Q: What does DFT (PBE) give for Ba2ZrTiO6 in P4/mmm (started as Pmm2)?
A: The E_f is -3.18 eV atom⁻¹.

Experiment gives unstrained GeO2 (rutile, P42/mnm) an optical gap of 5.35 eV (direct-allowed transition).
Q: What does HSE06+D3(BJ) give for rutile GeO2 in P42/mnm (+1.5% uniaxial strain along [110], other dimensions held)?
A: The theoretical bandgap energy is 2.91 eV.

Q: What does DFT (PBE) give for Sc2MgTl in Fm-3m (on the lattice of Li2MgTl) (remark: without LO-TO splitting)?
A: The highest optical phonon frequency at Γ is 294 cm^-1.

Task: estimate the r2SCAN meta-GGA result for Ti2CuAl in Pmmm.
Answer: E_f -0.25 eV atom⁻¹

Experimentally, GeF2 (P212121) has a volume of 16.73 Å³/atom (diffraction).
Q: What does DFT (PBE) give for GeF2 (germanium difluoride) in Pnma?
A: The atomic volume is 16.9 Å³/atom.

Q: What does DFT (PBE) give for BeBr2 (beryllium bromide) in P3_121?
A: The theoretical bandgap energy is 4.99 eV.

Task: estimate the PET-OMat-S (machine-learned potential) result for MoAs (molybdenum monoarsenide) in P6_3/mmc.
Answer: atomic volume 16.3 Å³/atom

Task: estimate the DFT (PBE) result for Al3As2Sb in Pm.
Answer: atomic volume 25.6 Å³/atom